Computed values

crystal  symmetry  case  theory  volume [Å³/atom]  experimental value
SrPtH4  Immm  -  OFR2  12  -
La10NP  P2/m, no. 10  -  DFT-PBEsol  32  -
OSc3Y  Pm-3m, no. 221  pressure: 0.5 GPa  hybrid DFT (HSE06)  20  -
AgCu4Zr  F-43m, no. 216  -  AM05  14  -
GePtRu3Si3  P4mm, no. 99  -  DFT-PBEsol  13  -
Ga4Sb2SeSn  I-42m, no. 121  -  DFT (r2SCAN)  28  -
CsHS  P21/m  -  PET-OMat-S (machine-learned potential)  32  -
cubic antiperovskite Ca3GeO  -  -  DFT-PBEsol  20  volume 21.14 Å³/atom (diffraction)